Calculated properties

crystal	space group	system	method	remark	result	measured
SnS	-	2D slab	rev-vdW-DF2	-	IP 4.76 eV	-
epsilon-Fe3N	-	-	r²SCAN+rVV10	-	mean density of states in a window of roughly ±0.2 eV centred on EF 0.600 states/eV per atom; spin polarization ratio near the Fermi energy -26.37 %; highest spin moment of any atom 2.489 μB	ordered moment 2.2 μB (powder, for Fe, 4.2 K, time-of-flight neutron diffraction)
Cd2AsCl	P3m1, No. 156	uniaxial strain ε = +2% along [0001]	GGA-PBEsol	-	strain energy 0.550 meV atom⁻¹; uniaxial stress (+ tensile, − compressive) 0.490 GPa	-
TiBaO2S	P4/mmm, No. 123	-	PBEsol+U	-	mean atomic volume 16.1 Å³/atom	-
Zn6SeTe5	P3m1, No. 156	uniaxial strain ε = -1% along [1-100]	HSE06@PBE	-	calculated band gap 1.51 eV	-
LiGaGe-type ZnLiSb	-	-	r2SCAN meta-GGA	-	mean atomic volume 20.2 Å³/atom	-
Sn2LaNaS6	P4/mmm, No. 123	-	GGA-PBEsol	-	density ρ 4.043 g cm⁻³; mean nearest-neighbour (NN) spacing 2.682 Å; lattice parameter along the a axis 4.863 Å; cell length c 10.28 Å; ⟨d⟩ from the Na site to its 4 NNs 3.438 Å	-
HfAl2SrO6	P4/mmm, No. 123	-	WC	-	calculated min. direct gap 2.783 eV	-
YScGaN3	Imm2	-	PET-OMat-S+D3(BJ) (machine-learned potential)	-	wavenumber of the lowest-lying optical phonon at the Brillouin zone centre (negative if imaginary) -161.2 1/cm	-
rutile SnO2	P42/mnm	+1.5% biaxial strain in the (001) plane	HSE06@PBE	-	calculated min. direct gap 2.207 eV	unstrained SnO2 (P42/mnm): band gap 3.6 eV (bulk)
TaMoCSi	R3m, No. 160	-	revTPSS	doubtful: it includes the strain energy of another functional's geometry	heat of formation -0.30 eV/atom	-
Li2MgPb	Fm-3m	-	revPBE	-	mean atomic volume 20.8 Å³/atom	volume 19.49 Å³/atom (diffraction)
Ti2S3Se	P3m1, No. 156	-	r2SCAN meta-GGA	doubtful: it includes the strain energy of another functional's geometry	heat of formation -1.45 eV/atom	-
PbGe4STe4	R3m, No. 160	-	GGA-PBE	-	me* 0.23 m0	-
Mg5S4Se	R3m, No. 160	-	GGA-PBEsol	-	me* 0.24 m0	-
Mg2HfSnO6	P4/mmm	-	GGA-PBE	-	heat of formation -2.04 eV/atom	-
CdBr2	-	sheet	HSE06@PBE	-	calculated band gap 4.40 eV	-
Ga2Sc5N7	C2/m, No. 12	-	DFT-LDA	-	calculated band gap 0.39 eV	-
HgNb2	P63/mmc	-	MACE-MPA-0 (machine-learned potential)	-	mean atomic volume 18.8 Å³/atom	-
Ge3Hf3N8	R-3m, No. 166	-	SevenNet-l3i5 (machine-learned potential)	-	heat of formation -0.75 eV/atom	-
PbAgCa2	Amm2, No. 38	-	GGA-PBE	-	wavenumber of the lowest-lying optical phonon at the Brillouin zone centre (negative if imaginary) 56.96 1/cm	-
1T-TiSe2	-	under biaxial strain of +2% in the (0001) plane	rev-vdW-DF2	-	calculated band gap 0.00 eV	unstrained TiSe2 (1T, normal state (1x1x1), P-3m1): band gap 0.08 eV (300 K, ARPES)
pyrite-type HAlO2	-	Pa-3 symmetry before optimization	GGA-PBEsol	without LO-TO splitting	highest Γ-point phonon frequency 1605 1/cm	HAlO2 (boehmite, orthorhombic, Cmc21): highest zone-centre phonon 3290 cm⁻¹ (powder, 300 K, FTIR)
Sc2GeSiO7	Cm, No. 8	-	GGA-PBEsol	-	me* 2.21 m0	-